First-principles data

Ga2AlPAs2 (P3m1), +2.4% uniaxial strain along [0001] | PBE0@PBE | calculated direct gap Eg,dir 2.085 eV
Cs2HfI6 (Fm-3m), +3% biaxial strain in the (110) plane, other dimensions held | GGA-PBE | calculated direct gap Eg,dir 2.283 eV
B-Ta2O5 (C2/c) | HSE | calculated direct gap Eg,dir 4.703 eV; vs experimental value: Ta2O5 (Amm2): band gap 4.0 eV (powder, diffuse reflectance)
wurtzite cadmium monosulfide | HSE06@PBE | calculated direct gap Eg,dir 1.975 eV; vs experimental value: band gap 2.4 eV (295 K)
AlGa3As3Sb (Cm), sheared by +1.8% between the [010] and [100] axes | GGA-PBEsol | calculated direct gap Eg,dir 0.322 eV
HfGe2SiO8 (C2/m), on the lattice of HfTi2SiO8 | HSE | calculated direct gap Eg,dir 3.774 eV
CdI2-type magnesium dibromide, biaxial ε∥ = -0.5%, (0001) plane | GW (G₀W₀@PBE) | calculated direct gap Eg,dir 6.506 eV; vs experimental value: unstrained MgBr2 (P-3m1): band gap 8.2 eV
β-carborundum | HSE06@PBE | calculated direct gap Eg,dir 5.771 eV; vs experimental value: smallest direct gap 6.0 eV (cubic, 300 K)
ZnHg2S3 (C2), in the Hg2ZnSe3 lattice | HSE06@PBE | calculated direct gap Eg,dir 2.201 eV
Ti2SnPb3O9 (P4/mmm) | PW91 | calculated direct gap Eg,dir 1.729 eV
GaIn2ScO6 (R3), (0001) in-plane biaxial strain of -3.6%, no out-of-plane cell relaxation | HSE | calculated direct gap Eg,dir 4.449 eV
cubic barium metatitanate, biaxial ε∥ = -1.2%, (001) plane | GW (G₀W₀@LDA) | calculated direct gap Eg,dir 3.272 eV; vs experimental value: unstrained BaTiO3 (Pm-3m): band gap 3.41 eV (thermal gap from high-temperature equilibrium conductivity (above 600 C), conductivity minimum vs PO2)
HfSi4C5 (P3m1), in the GeSi4C5 lattice | GFN1-xTB (tight binding) | calculated direct gap Eg,dir 1.431 eV
SnSi7 (P-43m), in the Si7Ge lattice | DFT-LDA (remark: doubtful: the gap is so narrow that the bands may be crossed or inverted) | calculated direct gap Eg,dir 0.117 eV
TiHfPb2O6 (I4/m), (001) in-plane biaxial strain of +1.6%, no out-of-plane cell relaxation | HSE | calculated direct gap Eg,dir 3.685 eV
In4Te2SeS (P3m1), [11-20] axis strained by +1%, remaining dimensions unchanged | HSE (remark: doubtful: the step to a band edge, which was taken from another method's bands, may not hold here) | calculated direct gap Eg,dir 0.493 eV
baddeleyite-type TaNO | GGA-PBE | calculated direct gap Eg,dir 2.161 eV; vs experimental value: smallest direct gap 2.67 eV (powder, optical)
NbTaYLaO8 (P2), biaxial ε∥ = +1.5%, (001) plane | GW (G₀W₀@PBE) | calculated direct gap Eg,dir 5.399 eV
magnesium monosulfide (P6_3mc), biaxial ε∥ = -3%, (0001) plane | DFT-LDA | calculated direct gap Eg,dir 3.050 eV
Ga2TeSe (P-6m2) | HSE | calculated direct gap Eg,dir 0.817 eV; vs experimental value: GaTe0.5Se0.5 (alloy, monoclinic, C2/m): band gap 1.8 eV (nanostructure, photoluminescence)
CaYPS (P4/mmm), on the lattice of CaYAsS | r²SCAN | calculated direct gap Eg,dir 0.368 eV
ZrHfBr4Cl4 (P2), ε_[100] = +3%, uniaxial | PBE+D3(BJ) | calculated direct gap Eg,dir 2.893 eV
cotunnite (plumbous chloride), biaxial ε∥ = +2.25%, (010) plane | SCAN | calculated direct gap Eg,dir 4.261 eV; vs experimental value: PbCl2 (Pnma): band gap 4.86 eV (probably a direct gap, at an unstated temperature, from optical spectra, on microcrystals embedded in NaCl)
Zn4Mg2SSe5 (P3m1), biaxial ε∥ = +1.6%, (0001) plane | HSE06@PBE | calculated direct gap Eg,dir 2.426 eV